* Fe2BP3O12 (space group P63/m): PBE0 calculated band gap E_g 4.93 eV
* La₄FeSb₂S₁₀ (space group Pbcm): HSE06, corrected for spin-orbit coupling calculated band gap E_g 2.11 eV [experiment: La4FeSb2S10 (phase not stated): optical gap = 1.0 eV]
* minium (lead tetroxide): PBE+D3 calculated band gap E_g 1.16 eV [experiment: band gap = 2.1 eV (powder, optical)]
* beryllonite (NaBePO4) (space group P21/c): HSEsol calculated band gap E_g 7.65 eV
* AgAsSe₂ (space group R-3m), single point on the r2SCAN geometry: hybrid DFT (HSE06) calculated band gap E_g 0.38 eV [experiment: AgAsSe2 (rocksalt (B1), Fm-3m): band gap = 0.9 eV]
* barium pentatitanate (space group P2₁/c): r2SCAN0 calculated band gap E_g 5.45 eV
* alpha-iron tetraphosphide, single point on the r2SCAN geometry: G0W0 from PBE calculated band gap E_g 1.14 eV [experiment: band gap = 0.32 eV (monoclinic, 300 K, thermal gap, twice the resistivity activation energy, resistivity vs temperature)]
* thallium bismuth ditelluride (space group R-3m), lattice parameters and atomic positions from r2SCAN+rVV10: G0W0 from PBE calculated band gap E_g 0.69 eV
* strontium lithium aluminum nitride (space group P-1), single point on the r2SCAN geometry: B3LYP calculated band gap E_g 4.67 eV [experiment: band gap = 4.7 eV]
* magnesiochromite (magnesium chromite): r2SCANh calculated band gap E_g 4.20 eV [experiment: MgCr2O4 (Fd-3m): optical gap = 1.95 eV (nanostructure, diffuse reflectance)]
* CsTbCdSe₃ (space group Cmcm), lattice parameters and atomic positions from r2SCAN+rVV10: G0W0 from HSE06 (remark: 4f levels left out) calculated band gap E_g 3.87 eV [experiment: band gap = 2.67 eV (single crystal, (010) face)]
* cubic vanadium(II) oxide, after r2SCAN+U structural relaxation: r2SCANh calculated band gap E_g 2.88 eV
* Na3VB6O13 (space group P212121): r2SCAN0 calculated band gap E_g 6.44 eV
* Ruddlesden–Popper Sr₃Ti₂O₇, single point on the r2SCAN geometry: an optimally tuned hybrid with spin-orbit coupling calculated band gap E_g 3.92 eV [experiment: band gap = 3.44 eV (powder, 295 K, diffuse reflectance)]
* AgBiP2S6 (space group P-1), on the r2SCAN+rVV10 structure: r2SCANh calculated band gap E_g 1.92 eV [experiment: band gap = 1.7 eV (powder, 295 K, diffuse reflectance)]
* strontium magnesium tetrafluoride (space group P2₁), single point on the r2SCAN geometry: G0W0 from PBE calculated band gap E_g 11.23 eV
* Li₂ZnGe (space group F-43m), single point on the r2SCAN geometry: G0W0 from r2SCAN calculated band gap E_g 0.43 eV
* lead difluoride (space group Fm-3m): HSE06, corrected for spin-orbit coupling calculated band gap E_g 5.35 eV [experiment: band gap = 5.0 eV (CaF2 type, approximate)]
* K₂Sn₂S₅ (space group C2/c): DFT (PBE) calculated band gap E_g 1.39 eV [experiment: band gap = 2.36 eV (monoclinic)]
* scheelite-type lead(II) tungstate, single point on the r2SCAN geometry: r2SCANh calculated band gap E_g 4.35 eV [experiment: band gap = 4.7 eV (thermoluminescence and photocurrent)]
* NaCl-type rubidium bromide: HSEsol calculated band gap E_g 5.40 eV [experiment: optical gap = 6.6 eV (lowest absorption peak)]
* Fe2GeO4 (space group Fd-3m), on the r2SCAN+U structure: G0W0 from r2SCAN+U calculated band gap E_g 1.97 eV [experiment: optical gap = 2.3 eV (spinel, single crystal, approximate, optical absorption edge)]
* chalcopyrite silver aluminium telluride, lattice parameters and atomic positions from r2SCAN+rVV10: HISS calculated band gap E_g 2.52 eV [experiment: band gap = 2.27 eV (chalcopyrite, 300 K)]
* zinc-blende CuCl (space group F-43m): DFT (r2SCAN) calculated band gap E_g 0.97 eV [experiment: band gap = 3.4 eV (sphalerite, 4.2 K, direct)]
* ErPdSb (space group F-43m): HSE06+D3 (remark: 4f levels left out) calculated band gap E_g 0.44 eV [experiment: band gap = 0.28 eV (polycrystal, Arrhenius slope of high-temperature resistivity)]
* RbTbSe₂ (space group R-3m), lattice parameters and atomic positions from r2SCAN+rVV10: LAK (remark: 4f levels left out) calculated band gap E_g 2.45 eV
* Cu₃SbSe₃ (space group Pnma): OFR2 calculated band gap E_g 0.56 eV [experiment: band gap = 0.95 eV (powder, 295 K, optical absorption edge)]
* galaxite (manganese aluminum oxide): RPBE calculated band gap E_g 2.32 eV
* 3C-carborundum (space group F-43m): SCAN calculated band gap E_g 1.70 eV [experiment: band gap = 2.3 eV (3C, indirect)]
* potassium triniobate (space group Cmcm), single point on the r2SCAN geometry: hybrid DFT (HSE06) calculated band gap E_g 4.13 eV [experiment: optical gap = 3.06 eV (solid-state synthesis, photocatalyst powder)]
* strontium bismuth niobium oxide (space group Cmc2₁), single point on the r2SCAN geometry: PBE0 calculated band gap E_g 4.38 eV [experiment: band gap = 3.43 eV (powder, UV-visible absorption edge)]
* galena (lead sulphide) (space group Fm-3m): r2SCANh calculated band gap E_g 1.01 eV [experiment: band gap = 0.41 eV (direct)]